* calcium ruthenium germanide CaRu2Ge2 (I4/mmm, no. 139): N12 (remark: without LO-TO splitting) top zone-centre optical mode 284 cm⁻¹
* Al7P5As2 (R3m, no. 160): SevenNet-l3i5+D3(BJ) (machine-learned potential) (remark: without LO-TO splitting) top zone-centre optical mode 449 cm⁻¹
* lanthanum cobalt lead silicide La2Co2PbSi (P4mm, no. 99): DFT-r2SCAN (remark: without LO-TO splitting) top zone-centre optical mode 266 cm⁻¹
* hexagonal LiO (P6_3/mmc, no. 194), -0.5% uniaxial strain parallel to [11-20]: DFT-PBEsol (remark: without LO-TO splitting) top zone-centre optical mode 829 cm⁻¹ [experiment: unstrained LiO (P63/mmc): highest zone-centre phonon = 790 cm⁻¹ (powder, Raman)]